1. HfPt3Se6Te2 (P3m1): r²SCAN+D3(BJ) V/N 23.2 Å^3/atom
2. C23H11F5O2S2 (P-1): PET-OMat-S+D3(BJ) (machine-learned potential) (remark: doubtful: the cell isn't fully relaxed) V/N 10.7 Å^3/atom; vs experiment: volume = 11.21 Å³/atom (293 K, diffraction)
3. LaYTa2O8 (P2): DFT (r2SCAN) V/N 13.1 Å^3/atom
4. orthorhombic thallium tantalum fluoride (TlTaF8) (Amm2): DFT (LDA) (remark: doubtful: it relaxed to a cell whose proportions differ from the given one's by over 8%) V/N 12.4 Å^3/atom
5. In2Ge2O7 (Fd-3m): DFT (r2SCAN) V/N 10.5 Å^3/atom; vs experiment: In2Ge2O7 (C2/m): volume = 12.73 Å³/atom (300 K, diffraction)
6. cubic rubidium lead rhodium fluoride (RbPbRhF6) (F-43m): hybrid DFT (HSE06) V/N 15.3 Å^3/atom
7. tetragonal copper gold gallium selenide (Cu2AuGaSe4) (I-42m), +1% (100) biaxial strain: DFT (PBEsol) V/N 22.0 Å^3/atom
8. orthorhombic AgHgSI (Pmma): DFT (PBEsol) (remark: doubtful: it relaxed to a cell whose proportions differ from the given one's by over 8%) V/N 28.1 Å^3/atom; vs experiment: volume = 29.06 Å³/atom (diffraction)
9. orthorhombic Mg5Ni6Al intermetallic (Immm): DFT (PBEsol) V/N 13.3 Å^3/atom
10. orthorhombic Pd2Ni12CuAg intermetallic (Cmmm): SevenNet-0 (machine-learned potential) V/N 11.9 Å^3/atom
11. AgAuNiSb (P3m1): DFT (r2SCAN) V/N 18.4 Å^3/atom
12. triclinic C6H16Cu2N2O12 (P-1), P = 1 GPa: r²SCAN+rVV10 V/N 8.4 Å^3/atom; vs experiment: C6H16Cu2N2O12 (P-1) at ambient pressure: volume = 9.22 Å³/atom (293 K, diffraction)
13. wurtzite zinc(II) sulfide (P63mc), initially wurtzite: DFT (r2SCAN) V/N 19.6 Å^3/atom; vs experiment: volume = 19.81 Å³/atom (diffraction)
14. cubic NaSrGeNbO6 (F-43m): hybrid DFT (HSE06) V/N 11.4 Å^3/atom
15. TeSe2 (P-3m1): r²SCAN+D3(BJ) V/N 27.3 Å^3/atom
16. orthorhombic ZrSPo (Pnma), uniaxially strained by +3% along [100]: r²SCAN+rVV10 V/N 29.0 Å^3/atom